Benchmark for CuTaO3 (R-3c)

Band gap: calculated: PBE+U 1.14 eV; LDA+U 1.32 eV; DD-RSH-CAM 3.18 eV; RPBE 0.81 eV; TASK 1.03 eV; HSE06 with spin-orbit coupling 2.06 eV; GGA-PBE 0.75 eV; mBJ 0.69 eV; DFT-LDA 0.78 eV; r²SCAN 0.90 eV; vdW-DF-cx 0.78 eV; DD-RSH-CAM with spin-orbit coupling 2.82 eV; HSE 2.10 eV; GGA-PBEsol 0.75 eV | expt.: 2.23 eV (powder, diffuse reflectance)